First-principles data

Within GGA-PBE, NaCl-type ScAs ((001)-plane biaxial strain: -1%) is found to have a volume of 20.3 Å³/atom. In experiments on unstrained ScAs (Fm-3m), the volume is 20.39 Å³/atom (diffraction).
ZnCdSeTe in No. 156 ((11-20)-plane biaxial strain: +1.5%) was studied in Stillinger-Weber (force field), where its volume equals 28.6 Å³/atom.